DFT results

compound	space group	case	functional	remark	result	experiment
CaTc2O8	No. 164	-	r²SCAN+D3(BJ)	-	D_calc 3.545 g cm⁻³; average nearest-neighbor distance ⟨dNN⟩ 1.763 angstrom; cell parameter a 6.278 angstrom; mean bond length between the Tc site and its 4 nearest neighbours 1.710 angstrom	-
Mg3ZnGe2O8	No. 166	-	hybrid DFT (HSE06)	-	electron band mass 0.32 m0	-
MgOsO4	P2/c	-	MACE-MPA-0 (machine-learned potential)	-	mean atomic volume 11.2 Å³ per atom	-
As2SSe2	C2/m	-	rSCAN	doubtful: it includes the strain energy of another functional's geometry	heat of formation -0.11 eV per atom	-
PtPdCuSn	No. 119	-	DFT-PBEsol	-	Debye temperature ΘD from the average sound velocity 263.2 K	-
SrAg4Sb2	R-3m	+2% uniaxial strain along [11-20]	DFT (r2SCAN)	-	c 25.27 angstrom; D_calc 7.639 g cm⁻³; average nearest-neighbor distance ⟨dNN⟩ 2.904 angstrom; shortest Sr nearest-neighbour distance 3.376 angstrom; longest center-to-vertex distance in the Sr coordination polyhedron 3.826 angstrom; mean lateral strain ε_lat -0.722 %	unstrained SrAg4Sb2 (R-3m): a = 4.74, c = 25.029 Å (295 K, diffraction)
PdPt2Pb2	No. 166	-	TPSS	doubtful: it includes the strain energy of another functional's geometry	heat of formation -0.05 eV per atom	-
LiScC	No. 216	-2% strain applied along the [111] axis	DFT-PBEsol	-	calculated E_gap 0.88 eV	-
TeO2	No. 15	-	BEEF-vdW	doubtful: it relaxed to a cell whose proportions differ from the given one's by over 8%; without LO-TO splitting	top zone-centre optical mode 646 cm-1	TeO2 (alpha-TeO2 tetragonal, P41212): highest zone-centre phonon 784 cm⁻¹ (single crystal, polarized Raman)
Pb3SeTe2	No. 15	-	DFT (r2SCAN)	-	cell parameter a 7.855 angstrom; cell length b 13.63 angstrom; c 7.857 angstrom; D_calc 8.004 g cm⁻³; average nearest-neighbor distance ⟨dNN⟩ 3.152 angstrom; lattice angle β of the conventional cell 109.5 deg	-
HfTi2	No. 189	fixed HfZr2 cell	DFT-PBEsol	-	electronic density of states near the Fermi level (within about 0.2 eV) 1.253 states/eV per atom	-
Ti2PdSb3	No. 115	fixed Hf2PdSb3 cell	hybrid DFT (HSE06)	without LO-TO splitting	top zone-centre optical mode 188 cm-1	-
Ti4IrPd	No. 123	-	PET-OMat-S (machine-learned potential)	-	wavenumber of the lowest-lying optical phonon at the Brillouin zone centre (negative if imaginary) 91.35 cm-1	-
AgScMnCl6	No. 149	-	DFT (r2SCAN)	without LO-TO splitting	top zone-centre optical mode 297 cm-1	-
L12 CrPd3	Pm-3m	-	hybrid DFT (HSE06)	not the ground state	mean atomic volume 15.0 Å³ per atom	-
In2Ga2AlAs5	I-4m2	+0.8% biaxial strain in the (001) plane	DFT-PBEsol	-	wavenumber of the lowest-lying optical phonon at the Brillouin zone centre (negative if imaginary) 46.27 cm-1	-